Simulation summary

Compound  Symmetry  Case  Functional  Remark  Calculated electronic band gap [eV]  measured
VO2  Pmc21  +3% biaxial strain in the (001) plane  DFT (LDA)  not the ground state  0.00  unstrained VO2 (monoclinic): band gap = 0.7 eV (semiconducting phase below 67 C)
tetragonal NbP  I4_1md  -  HSE03  -  0.00  band gap = 0 eV (a metal, no gap)